First-principles data

## zinc-blende ZnTe, 1.5 GPa
DFT-PBEsol results
ν_VRH: 0.313
longitudinal sound velocity vl (polycrystalline): 3.919 km s⁻¹
transverse sound velocity vt of the polycrystalline aggregate: 2.044 km s⁻¹
elastic Debye temperature θD: 226.4 K
expt.: ZnTe (F-43m): Debye temperature 225 K (from low-temperature elastic constants, on a single crystal); ZnTe (F-43m) at ambient pressure: Poisson's ratio 0.31, longitudinal speed of sound 3.8 km/s (298 K)